{"compound": "cubic SrTiO3", "space_group": "Pm-3m, #221", "system": "P = 6 GPa", "method": "revPBE", "atomic volume [A^3/atom]": 12, "measured": "SrTiO3 (Pm-3m) at ambient pressure: volume = 11.85 Å³/atom (diffraction)"}